HSE06 predicts that cuprite dicopper oxide (+3% shear strain between [001] and [110]) has a calculated energy gap of 1.9 eV. Measurements on unstrained Cu2O (Pn-3m) find a band gap of 2.0 eV (0 K).
PBE gives rhombohedral Mg2HfSnO6 [R3] an elastic tensor component C33 of 255.6 GPa, an elastic tensor component C44 of 90.61 GPa, a Hill-averaged Poisson ratio of 0.263, a polycrystalline longitudinal elastic wave velocity vl of 6.600 km s⁻¹, a transverse sound velocity vt of the polycrystalline aggregate of 3.743 km s⁻¹ and a Debye temperature derived from elastic moduli of 547.1 K.
WC gives AuCuBr2 [P3m1] (remark: without LO-TO splitting) a highest optical phonon frequency at Γ of 192 cm⁻¹.
r2SCAN+rVV10 gives trigonal ordered Sn0.5Ge2.5C [P3m1] a formation enthalpy of 1.1 eV/atom.
r2SCAN gives cubic Ca3ZnO4 [Pm-3m] a crystallographic density Dx of 4.005 g/cm^3, a mean nearest-neighbour (NN) spacing of 2.347 Å, a cell length a of 4.695 Å and a shortest interatomic distance involving Zn of 2.347 Å.
HSE06@PBE predicts that monoclinic BaNCSCl [P21/m] (+3% uniaxial strain along [010]) has a calculated energy gap of 5.3 eV.
PBE+D3(BJ) gives hexagonal WReS2Te2 [P-6m2] an electronic density of states near the Fermi level (within about 0.2 eV) of 0.374 states/eV per atom.
PBEsol predicts that kagome iron monogermanide (no spin) (remark: doubtful) has an electronic density of states near the Fermi level (within about 0.4 eV) of 1.572 states/eV per atom.
WC gives AuIn4 [Ccce] (+2% biaxial strain in the (010) plane) an electronic density of states near the Fermi level (within about 0.2 eV) of 0.395 states/eV per atom.
PBEsol predicts that cubic KOs2S6 [Fd-3m] (at 4 GPa) has an electronic density of states near the Fermi level (within about 0.4 eV) of 0.826 states/eV per atom.
PBEsol gives trigonal CdHgSeTe [P3m1] (-1% uniaxial strain along [0001]) a cell length a of 4.475 Å, a cell parameter along the c axis of 7.227 Å, a crystallographic density Dx of 6.884 g/cm^3, a mean nearest-neighbour (NN) spacing of 2.695 Å, a distance from mercury to the closest atom in its first coordination shell of 2.659 Å and a longest Hg–X distance (X = first-shell neighbor) of 2.778 Å.
LDA gives tausonite (strontium titanium oxide) (+1.5% uniaxial strain along [111], other dimensions held) a calculated minimum direct energy gap of 2.111 eV. As measured, unstrained SrTiO3 (Pm-3m) has a smallest direct gap of 3.85 eV (spectroscopic ellipsometry at room temperature).